DFT results

We ran DFT-PBE on wurtzite FLi (P63mc, hexagonal) (remark: without LO-TO splitting) and found that its highest zone-center phonon is 526 cm-1. Experimentally, FLi (Fm-3m) has a highest zone-centre phonon of 305.2 cm⁻¹. We ran PW91 on cuprite Cu2O (biaxial ε∥ = +2.4%, (111) plane) (remark: without LO-TO splitting) and found that its highest zone-center phonon is 606 cm-1. In the lab, unstrained Cu2O (cuprite, Pn-3m) shows a highest zone-centre phonon of 605 cm⁻¹ (single crystal, infrared reflectance with Kramers-Kronig transformation). When CuAu-ordered InGaSb2 (P-4m2) is calculated with DFT-r2SCAN (remark: without LO-TO splitting), the highest zone-center phonon is 197 cm-1. We ran revPBE+D3(BJ) on trigonal Se (P3121, trigonal) (biaxial ε∥ = -2.4%, (0001) plane) (remark: without LO-TO splitting) and found that its highest zone-center phonon is 200 cm-1. In experiments on unstrained Se (trigonal, P3121), the highest zone-centre phonon is 237 cm⁻¹ (A1 Raman).